stannite-type SnZnCu2S4 / GGA-PBE / heat of formation: -0.46 eV per atom [experiment: SnZnCu2S4 (I-4): formation enthalpy -467.6 kJ/mol]
monoclinic MoZrS4 [P2/m, No. 10] / MACE-MPA-0 (machine-learned potential) (remark: doubtful: it includes the strain energy of another functional's geometry) / heat of formation: -0.99 eV per atom
tetragonal Mn2PCl [P4mm, No. 99] / rev-vdW-DF2 / heat of formation: -0.22 eV per atom
orthorhombic AlBN2 [Cmm2, No. 35] / r2SCAN+rVV10 (remark: doubtful: it includes the strain energy of another functional's geometry) / heat of formation: -0.99 eV per atom